At the an estimate of Ce³⁺'s light (r2SCAN+U ΔSCF and a learned potential's force constants) level, rhombohedral Y7H2O7F5 (R3) shows a predicted Stokes shift ΔS of the Ce³⁺ activator of 0.31 eV and a predicted full width at half maximum of each of the two Ce³⁺ emission sub-bands at 300 K of 296 meV. According to an estimate of Ce³⁺'s light (PBEsol ΔSCF and a learned potential's force constants), orthorhombic lanthanum gadolinium oxide (LaGdO3) (Pnma) (site: Gd) has a predicted Stokes shift ΔS of the Ce³⁺ activator of 0.24 eV and a predicted full width at half maximum of each of the two Ce³⁺ emission sub-bands at 300 K of 207 meV. According to an estimate of Ce³⁺'s light (r2SCAN+U ΔSCF and a learned potential's force constants), orthorhombic gadolinium disilicate (Gd2Si2O7) (Pnma) has a predicted Stokes shift ΔS of the Ce³⁺ activator of 0.33 eV and a predicted full width at half maximum of each of the two Ce³⁺ emission sub-bands at 300 K of 236 meV. According to an estimate of Ce³⁺'s light (r2SCAN+U ΔSCF and a learned potential's force constants), eringaite (calcium scandium silicate) has a predicted Stokes shift ΔS of the Ce³⁺ activator of 0.31 eV and a predicted full width at half maximum of each of the two Ce³⁺ emission sub-bands at 300 K of 237 meV.